Sr3MgNb2O9 (P-3m1): calculated and measured properties

### Lattice constant a
| source | value | notes |
|---|---|---|
| PBE | 5.705 Å | calculated |
| lab | 5.681 Å | powder X-ray diffraction |
| lab | 5.638 Å | hexagonal perovskite, ceramic, 298 K |

### Lattice constant c
| source | value | notes |
|---|---|---|
| PBE | 7.004 Å | calculated |
| lab | 6.92 Å | hexagonal perovskite, ceramic, 298 K |
| lab | 6.942 Å | powder X-ray diffraction |

### Density
| source | value | notes |
|---|---|---|
| PBE | 5.19 g/cm³ | calculated |
| r2SCAN | 5.32 g/cm³ | calculated |
| lab | 5.378 g/cm³ | hexagonal perovskite, ceramic, X-ray density |